formula	space group	case	observed	method	remark	highest optical phonon frequency at Γ [cm⁻¹]
CoNiSi4	No. 123	-3% biaxial strain in the (001) plane	-	SevenNet-0 (machine-learned potential)	without LO-TO splitting	352
ordered Mg0.5Zn0.5O	No. 166	-2% uniaxial strain along [1-100]	-	DFT (PBE)	without LO-TO splitting	536
GaAs	-	-4.5% uniaxial strain along [111], other dimensions held	unstrained GaAs (F-43m): highest zone-centre phonon = 269.1 cm⁻¹ (polycrystal, 295 K, micro-Raman)	GFN1-xTB (tight binding)	without LO-TO splitting	242
InGaZnO4	R3m	+2.4% biaxial strain in the (0001) plane	-	PET-OMat-S (machine-learned potential)	without LO-TO splitting	599